Compound  Symmetry  Method  Result  measured
W6Fe7  R-3m  r2SCAN  formation energy 0.1 eV per atom  -
K2CoPdF6  P21/m  PBE  largest atomic magnetic moment 2.36 μB; saturation magnetization 0.00 T; magnetic energy difference ΔE = E_other − EFM (lowest-energy other order) -67 meV per magnetic atom  -
KSb4F13  I4/m  r2SCAN+D3  volume 15 Å³/atom  volume 16.42 Å³/atom (diffraction)
Ti2MoZn  Fm-3m  r2SCAN  formation energy -0.2 eV per atom  -